Calculations on BaSe2Te (Cc) with DFT-r2SCAN (remark: doubtful: it relaxed to a cell whose proportions differ from the given one's by over 8%) yield a heat of formation of -1.1 eV per atom. Calculations on Y2Sc3In2N7 (#160) (biaxial ε_∥ = -3%, (0001) plane) with DFT-PBEsol yield a strain energy E_s of 31.36 meV/atom and an average in-plane stress (tensile positive) of -14.09 GPa. Calculations on 8H-SiC (#186) (+3% strain applied along the [0001] axis) with DFT-PBEsol yield a cell volume per atom of 11 Å³ per atom. In experiments on unstrained SiC (8-layer polytype, P63mc), the volume is 10.34 Å³/atom (diffraction). With DFT-HSE06, we obtain for Ag3SeF2 (#71) a heat of formation of -0.8 eV per atom. Calculations on full-Heusler Co2FeSi (uniaxial ε_[001] = -3.6%, ε_⊥ = 0) with DFT (LDA) yield a net spin moment of 1.1 μ_B/atom. Experiment gives unstrained Co2FeSi (L2_1, Fm-3m) a saturation moment per atom of 1.5 μB (5 K, bulk, prepared at 1000 C). With DFT-PBEsol, we obtain for KMg4PAs2 (#123) a cell volume per atom of 24 Å³ per atom. With DFT-PBEsol, we obtain for ordered Hf0.25Zr0.75N (#221) a bulk elastic modulus of 274 GPa. With DFT-PBEsol, we obtain for Cd4Bi6O13 (#38) (same cell size and shape as Ca4Bi6O13) (remark: without LO-TO splitting) an ω_max(Γ) of 630 cm⁻¹. With DFT-PBEsol, we obtain for NbZr2C (#63) (biaxial ε_∥ = +2%, (010) plane) a calculated energy band gap of 0.0 eV. Calculations on Ru2PdSi2 (#127) with DFT-PBEsol yield a bulk elastic modulus of 244 GPa. With DFT-PBEsol, we obtain for Ba3SrZnCd (Amm2) a calculated energy band gap of 0.0 eV. Calculations on BeMg3Se4 (I-42m) with GW (G0W0 from r2SCAN) yield a calculated energy band gap of 4.4 eV. With DFT-HSE06, we obtain for V3Mo3Ni2 (#155) a cell volume per atom of 13 Å³ per atom. With r2SCAN+D3(BJ)-ATM, we obtain for BaPdGe3 (I4mm) an average DOS within approximately ±0.2 eV of the Fermi level of 0.378 states/eV per atom. Calculations on Mg2SnO4 (Pbam) (on the lattice of Cd2SnO4) with DFT-HSE06 yield a calculated energy band gap of 3.6 eV. With DFT (LDA), we obtain for Pb4SnTe5 (R-3m) a heat of formation of -0.3 eV per atom. With DFT-r2SCAN, we obtain for ordered CdS0.375Se0.625 (#160) a cell volume per atom of 28 Å³ per atom. With RPA@PBEsol, we obtain for Mo2BC (#38) (remark: doubtful: it includes the strain energy of another functional's geometry) a heat of formation of 0.1 eV per atom. Calculations on HfTiMoPd (P4mm) with vdW-DF3-opt2 yield a cell volume per atom of 17 Å³ per atom. Calculations on Ca2SrWO6 (C2/m) with SCAN+rVV10 yield a cell volume per atom of 14 Å³ per atom. With DFT-PBEsol, we obtain for Cd3Hg3Se2Te4 (#8) (uniaxial ε_[010] = +2.4%, ε_⊥ = 0) (remark: without LO-TO splitting) an ω_max(Γ) of 168 cm⁻¹. Calculations on LuZn3InO6 (R3m) with rev-vdW-DF2 yield a heat of formation of -2.0 eV per atom. Calculations on Ca2FeN2 (C2/m) with DFT-PBEsol (remark: not the ground state) yield a heat of formation of -0.8 eV per atom. Calculations on RhPdZnGa (P4mm) with DFT-PBEsol yield a minimum optical phonon frequency ω_min at the Γ point (imaginary modes negative) of 111.2 cm⁻¹, a phonon resistivity ρ_ph perpendicular to c at T = 300 K of 8.595 μΩ-cm, a ρ_ph(300 K) along c of 10.51 μΩ-cm, an electron-phonon coupling strength λ of 0.246 and an electron mean free path λ (300 K) of 19.86 nm.